DFT results

PbMg7S6Se2 (#156) | DFT-HSE06 | formation energy -1.34 eV/atom
Ba2TlSbO6 (#148) | DFT-PBEsol | formation energy -1.97 eV/atom
Hf6Ga2Ge (P4/mmm) | vdW-DF-cx (remark: doubtful: it includes the strain energy of another functional's geometry) | formation energy 0.10 eV/atom
Mg5ZnS2Te4 (#156) | DFT (LDA) (remark: doubtful: it includes the strain energy of another functional's geometry) | formation energy -0.93 eV/atom
RbTiBr3 (#194) | DFT-PBEsol | formation energy -1.51 eV/atom
Hf2FeAl (P4/mmm) | PET-OMat-S (machine-learned potential) | formation energy -0.30 eV/atom
Co5Si3 (Cmmm) | DFT-r2SCAN | formation energy -0.36 eV/atom
LiCuAlGaSe4 (#40) | DFT-r2SCAN (remark: doubtful: it includes the strain energy of another functional's geometry) | formation energy -0.90 eV/atom
Sn2SiSe3S (#8), ordered Cm structure with 33% unlike-atom pairs | DFT (LDA) (remark: doubtful: it includes the strain energy of another functional's geometry) | formation energy -0.40 eV/atom
Hg2Mg4SeTe5 (#156) | DFT-PBEsol | formation energy -0.64 eV/atom
MgAg2MnO4 (#10) | DFT (LDA) (remark: doubtful: it includes the strain energy of another functional's geometry) | formation energy -1.66 eV/atom
MgBeZn3Se5 (#44) | rSCAN (remark: doubtful: it includes the strain energy of another functional's geometry) | formation energy -0.96 eV/atom
Sc4Ag2CuAl (#166) | r²SCAN+SOC | formation energy -0.33 eV/atom
SrPtSn3 (#107) | DFT-r2SCAN | formation energy -0.65 eV/atom
Ge3In2Te6 (#166) | rev-vdW-DF2 | formation energy -0.16 eV/atom
K2PdS2 (#36) | DFT (LDA) (remark: doubtful: it includes the strain energy of another functional's geometry) | formation energy -1.03 eV/atom
BeMgGe2P4 (#82) | DFT-r2SCAN | formation energy -0.32 eV/atom
TeSe (#194) | DFT-HSE06 (remark: doubtful: it includes the strain energy of another functional's geometry) | formation energy 0.35 eV/atom
Pd3Sn4 (#166) | DFT-HSE06 (remark: doubtful: it includes the strain energy of another functional's geometry) | formation energy -0.54 eV/atom
Rb4CsH5 (R-3m) | DFT-HSE06 | formation energy -0.18 eV/atom
TiGaH6 (#166) | SevenNet-0 (machine-learned potential) | formation energy 0.18 eV/atom
ordered CaAuAs0.5Sb0.5 (#156) | SCAN (remark: doubtful: it includes the strain energy of another functional's geometry) | formation energy -1.02 eV/atom
ordered MgPb2I5.5Br0.5 (#6) | DFT (LDA) (remark: doubtful: it includes the strain energy of another functional's geometry) | formation energy -1.08 eV/atom
Sr2PbO4 (P21/c) | DFT-PBEsol | formation energy -2.05 eV/atom [experiment: Sr2PbO4 (Pbam): formation enthalpy = -1565 kJ/mol, or -2.317 eV/atom (powder, 298.15 K, isoperibol solution calorimetry in 6M HCl)]